compound  space group  case  functional  remark  result  measured
L12 LaPd$_3$  -  -  GGA-PBEsol  -  calculated density 10.64 g/cm³; mean nearest-neighbor separation 2.935 Å; lattice parameter a 4.150 Å; average nearest-neighbor distance at the 12-coordinate Pd site 2.935 Å  a = 4.228 Å (diffraction)
beta-Si$_3$N$_4$  -  -  r²SCAN  -  mean electronic dielectric constant ε$_∞$ 4.019  electronic permittivity = 4
Ag$_3$CuIn$_2$Sn$_2$  Pm  biaxially strained by +0.8% in the (100) plane  GGA-PBE  -  maximum distance from Sn to its first-shell neighbors 3.749 Å; ε$_{zz}$ (z normal to the (100) plane) -1.060 %  -
AgCuPtSn  F-43m  -  GGA-PBE  -  lattice parameter a 6.458 Å; calculated density 11.97 g/cm³; mean nearest-neighbor separation 2.796 Å  -
ZrSnGeSi$_3$N$_8$  R3m  -  LDA  -  effective mass of electrons 0.23 m_0  -
BiCoO$_2$S  Pmm2  -  GGA-PBEsol  -  maximum site-projected spin moment 1.857 Bohr magnetons  -
Nb$_4$BPSe$_2$  P$\bar{3}$m1  -  SevenNet-l3i5 (machine-learned potential)  doubtful: it relaxed to a cell whose proportions differ from the given one's by over 8%  bulk modulus K 135 GPa  -
VSnSe$_4$  P$\bar{3}$m1  (0001)-plane biaxial strain: +2.25%, cell clamped out of plane  PBE+D3(BJ)  -  mean nearest-neighbor separation 2.634 Å; minimum first-shell distance around V 2.565 Å; maximum distance from V to its first-shell neighbors 2.565 Å  -
FeNi$_2$  Cmmm  -  LDA  -  DOS within ~0.4 eV of E$_F$ 0.954 states/eV per atom; spin polarisation in the vicinity of the Fermi level -57.77 %; maximum site-projected spin moment 2.676 Bohr magnetons  -
Sn$_5$Ge$_3$  P$\bar{4}$3m  -  GFN1-xTB (tight binding)  -  empirical Vickers hardness estimate 3.170 GPa; polycrystalline longitudinal sound velocity 4.005 km s⁻¹; aggregate shear-wave velocity V$_S$ 1.921 km s⁻¹; Debye temperature (elastic) 207.8 K  -
BaSr$_2$Ti$_3$O$_9$  P4/mmm  +3% uniaxial strain parallel to [110]  HSE  -  theoretical band gap E$_g$ 3.13 eV  -
Sr$_2$HfTiO$_6$  Amm2  biaxially strained by -1.5% in the (001) plane  BLYP+U  doubtful  effective mass of electrons 1.79 m_0  -